r2SCAN+D3(BJ)-ATM run on C₁₀Br₈N₂ (P2₁/c, no. 14) finished: atomic volume = 21 Å^3/atom
DFT-HSE06 run on SnBi₄S₇ (Cm, no. 8), uniaxial strain ∥ [100]: -1.5% finished: cell length a = 13.62 Å, lattice parameter b = 4.018 Å, cell length c = 11.87 Å, theoretical density = 6.191 g/cm3, mean NN distance = 2.713 Å, shortest S–X distance (X in the first shell) = 2.607 Å
MEAM (force field) run on AlN (F4̄3m, no. 216), P = 9 GPa finished: atomic volume = 10 Å^3/atom; vs expt.: AlN (P63mc) at ambient pressure: volume 10.43 Å³/atom (diffraction)
PET-OMat-S (machine-learned potential) run on Pb₂MgSn₂Se₅ (R3̄m, no. 166) finished: elastic modulus C44 = 34.28 GPa, Voigt-Reuss-Hill Poisson ratio ν_VRH = 0.294, longitudinal sound speed in the polycrystalline material = 3.453 km s⁻¹, shear sound speed (polycrystalline) = 1.866 km s⁻¹, Debye temperature from elastic constants = 205.8 K
DFT (LDA) run on Fe₂Co₂Ga (R3̄m, no. 166) (remark: without LO-TO splitting) finished: top zone-centre optical mode = 290 cm-1
PET-MAD-S 1.6 (machine-learned potential) run on AgCuHgGeS₄ (I4̄, no. 82), uniaxial strain ∥ [100]: -1% finished: atomic volume = 21 Å^3/atom
DFT-HSE06 run on K₂TeI₆ (I4/m, no. 87) finished: atomic volume = 44 Å^3/atom
optB88-vdW run on K₄IrS₄ (C2/m, no. 12) (remark: not the ground state) finished: net spin moment = 0.3 Bohr magnetons per atom
DFT-PBEsol run on monoclinic Cu₂GeS₃, biaxially strained by -3% in the (100) plane, cell otherwise fixed (remark: doubtful: two programs disagree under PBEsol) finished: strain-induced change in total energy = 22.74 meV/atom
DFT (LDA) run on WSn3S4Te4 (P-6m2), on the lattice of WMo3S4Te4 finished: D(E) averaged from about 0.4 eV below to about 0.4 eV above EF = 0.434 states/eV per atom
DFT-HSE06 run on Pb3Mg2S5 (C2/m) finished: atomic volume = 23 Å^3/atom
DFT-HSE06 run on Sr₄As₂ClBr (P1̄, no. 2), P = 6 GPa finished: theoretical smallest valence-to-conduction band gap at the same k-point = 0.811 eV, directionally averaged hole effective mass (harmonic mean) = 0.310 m_e